Computed values

Crystal	Symmetry	Method	Volume [Å³/atom]	lab value
LaPtGa	#189	PET-MAD-S 1.6 (machine-learned potential)	22.0	-
Sn$_2$MgO$_3$	#67	DFT (LDA)	17.0	-
ZrNiSi$_2$	#31	DFT (PBE)	14.5	-
ordered Hf$_{0.25}$Zr$_{0.75}$C	#65	DFT (PBE)	12.9	-
Ge	#63	PET-OMAD-S (machine-learned potential)	24.7	Ge (Fd-3m): volume 22.63 Å³/atom (diffraction)
In$_6$As$_3$SbP$_2$	#157	DFT (PBEsol)	28.1	-
CdSiO3	C2/m	DFT (PBE)	12.6	CdSiO3 (P21/c): volume 12.62 Å³/atom (293 K, diffraction)
ordered Zr$_{0.5}$Hf$_{0.5}$O$_2$	#7	DFT (LDA)	11.2	-
ordered In$_{0.8}$Al$_{0.2}$P$_{0.6}$Sb$_{0.3}$As$_{0.1}$	#6	DFT (LDA)	26.6	-
Li$_3$ZnSn	#160	DFT (PBEsol)	16.2	-
Sn$_3$PtSe$_8$	#12	rev-vdW-DF2	25.2	-
ordered TiSi$_{0.5}$Ge$_{0.5}$	#65	DFT (PBEsol)	14.8	-